With r2SCAN+rVV10, we obtain for Ag2Bi2O3 (space group P1) a formation energy from the elements of -0.88 eV atom⁻¹.
With HSE06 hybrid DFT, we obtain for Al₂₄CaO₃₆ (space group Amm2) a computed E_g of 3.19 eV.
Calculations on HfScSi (space group P4/nmm) with r2SCAN meta-GGA yield a formation energy from the elements of -0.63 eV atom⁻¹.
Calculations on sodium orthoborate (space group P6₃/m) with r2SCAN meta-GGA yield a net spin moment of 0.00 μB per atom.
Calculations on GaCo₃ (space group P4/mmm) with r2SCAN meta-GGA yield an elastic shear modulus of 77 GPa and an elastic modulus of 203 GPa.
With r2SCAN+rVV10, we obtain for BaLaNbO5 (space group P4/nmm) a computed E_g^dir of 4.01 eV.
With r2SCAN meta-GGA, we obtain for Mg₂Cu₂O₃ (space group Pmn2₁) a ρ of 5.43 g cm⁻³, an energy above the convex hull of competing phases of 54 meV atom⁻¹, an energy of cohesion of 4.68 eV atom⁻¹ and a N(E_F) of 0.06 per eV per atom.
With PBEsol+DMFT at 600 K with a fixed double counting, we obtain for MnW₂B₂ (space group P4/mbm) (double counting: fixed, kelvin: 600) a minimum of the magnetic-ion character at the VBM and at the CBM (DMFT, 0 if gapless or if the gap is set by a wide band) of 0.00 %.
Calculations on AgSbS2 (space group P21/c) with r2SCAN meta-GGA yield an elastic shear modulus of 12 GPa and an elastic modulus of 32 GPa.
Calculations on Cs3GeTeS3 (space group C2/m) with r2SCAN meta-GGA yield a ρ of 3.46 g cm⁻³, an energy above the convex hull of competing phases of 55 meV atom⁻¹ and an energy of cohesion of 3.21 eV atom⁻¹.
With an optimally tuned hybrid (PBE-based, with a spin-orbit correction), we obtain for Ti₂Cu₃LiO₆ (space group C2/m) a computed energy difference ΔE_g between the smallest direct and fundamental band gaps using the optimally tuned (OT) hybrid of 0.05 eV.
With r2SCAN meta-GGA, we obtain for gadolinium aluminate (space group R3̄c) a computed E_g of 4.53 eV. In experiments on GdAlO3 (Pnma), the optical gap is 7.08 eV (host exciton energy).
Calculations on YScSe3 (space group Pnma) with G0W0 from r2SCAN (with r2SCAN's spin-orbit coupling added) yield a minimum vertical band gap from one-shot GW with spin-orbit coupling of 2.73 eV and a computed ΔE_g (direct minus fundamental, SOC-corrected G0W0) of 0.21 eV.
With r2SCAN+rVV10, we obtain for CuRbGe₂Te₃ (space group P6₃/m) a formation energy from the elements of -0.29 eV atom⁻¹.
Calculations on Zn₃W₄ (space group P321) with r2SCAN meta-GGA yield a net spin moment of 0.00 μB per atom.
Calculations on GaTi₃O (space group Cmcm) with PBEsol+DMFT at 600 K with a fixed double counting yield a minimum of the magnetic-ion character at the VBM and at the CBM (DMFT, 0 if gapless or if the gap is set by a wide band) of 0.00 %.
With r2SCAN meta-GGA, we obtain for V₂InO₆ (space group P2₁/m) a cell volume per atom of 10.8 Å³/atom.
Calculations on Ga₂Sc₂FeO₆N (space group P6₃mc) with r2SCAN+U yield a ρ of 4.90 g cm⁻³ and an energy above the convex hull of competing phases of 65 meV atom⁻¹.
Calculations on V₃Sc₂Sb₄ (space group P1̄) with r2SCAN+rVV10 yield a formation energy from the elements of -0.62 eV atom⁻¹.
Calculations on ZnSbCl₇ (space group R3m) with r2SCAN+rVV10 yield a cell volume per atom of 28.5 Å³/atom.
Calculations on Al₆Ge (space group Cmcm) with r2SCAN meta-GGA yield a formation energy from the elements of 0.04 eV atom⁻¹.
Calculations on TcAu2Tl5 (space group P321) (no spin) with r2SCAN meta-GGA yield a formation energy from the elements of 0.04 eV atom⁻¹.
Calculations on Co₇Y₆CaC₇ (space group P4₂/mmc) with r2SCAN meta-GGA yield a cell volume per atom of 15.4 Å³/atom.
Calculations on V3Mn3RuGa (space group R-3m) (double counting: fixed, bands: pbesol, kelvin: 600) with PBEsol+DMFT at 600 K with a fixed double counting, paramagnetic yield a DMFT gap in the paramagnetic phase of 0.0 eV, a DMFT mass enhancement of 1.85, a DMFT electronic specific heat coefficient per formula unit of 32.8 mJ/(mol K²), a largest long-lived local moment along one axis in paramagnetic DMFT of 0.75 μB and a maximum instantaneous local moment along a single axis (DMFT) of 2.18 μB.